We ran r²SCAN+rVV10 on 2H-WSSe and found that its computed band-gap energy is 1.06 eV. In experiments on WSSe (P3m1), the optical gap is 1.9 eV (film, 1 layer, 0 K, photoluminescence). We ran PBE on a (001) surface slab of HfO2 (roughly 8 Å in thickness, outermost Hf sites occupied by Ta) and found that its computed band-gap energy is 0.16 eV. We ran r2SCAN on the MnSeO3(100) surface (space group Pnma, No. 62) (slab thickness = 12.0 Å) (remark: not the ground state) and found that its computed band-gap energy is 1.97 eV. We ran MS2 on a two-dimensional structure of MoSeTe (space group P3m1, No. 156) (2 monolayers) and found that its computed band-gap energy is 0.72 eV. When the CsTlI2(10-10) surface (space group P-3m1, No. 164) (slab thickness = 18.0 Å) is calculated with HSE06@PBE, the computed band-gap energy is 3.55 eV. We ran HSE06@PBE on the (11-20) surface of LaY2LuO6 (space group P3m1) (3.7 Å film) and found that its computed band-gap energy is 4.34 eV. When the SnF2(111) surface (space group Fm-3m, No. 225) (slab thickness = 13.4 Å) is calculated with HSE06@PBE, the computed band-gap energy is 4.56 eV. When the MnCuZn2(110) surface (space group P4/mmm, No. 123) (slab thickness = 3.8 Å) is calculated with LDA, the computed band-gap energy is 0.00 eV.